Calculated properties

AgZn₂AlTe₄ in #121 by rev-vdW-DF2 (remark: without LO-TO splitting) → top optical phonon 295 cm-1
YCu₃Sb₂ in #164 by r2SCAN (remark: without LO-TO splitting) → top optical phonon 176 cm-1
V₂Ir₃ in #139 by HSE06 (remark: without LO-TO splitting) → top optical phonon 322 cm-1
NbWRu₆Si₄ in #139 by PBEsol (remark: without LO-TO splitting) → top optical phonon 418 cm-1
Co₃PtMn₄ in #229 by PBEsol (remark: without LO-TO splitting) → top optical phonon 321 cm-1
TaNbV₃ in #8 by PBEsol (remark: without LO-TO splitting) → top optical phonon 227 cm-1
cinnabar (HgS) in P3221, +0.75% shear strain between [0001] and [1-100] by HSE06+D3 (remark: without LO-TO splitting) → top optical phonon 359 cm-1; vs expt.: unstrained HgS (P3121): highest zone-centre phonon 342 cm⁻¹ (Raman and infrared spectroscopy)
Sn2Ge5C in Cmm2 by LDA (remark: without LO-TO splitting) → top optical phonon 497 cm-1
RuGa2 in Fddd, at 3 GPa by PET-MAD-S 1.6 (machine-learned potential) (remark: without LO-TO splitting) → top optical phonon 287 cm-1
NaAuPbSe2 in P2/c by PBEsol (remark: without LO-TO splitting) → top optical phonon 238 cm-1
YCu₂Al₃ in #191, +3% shear strain between [0001] and [11-20] by r2SCAN (remark: without LO-TO splitting) → top optical phonon 472 cm-1
Zn₂SeTe in #160 by PBEsol (remark: without LO-TO splitting) → top optical phonon 213 cm-1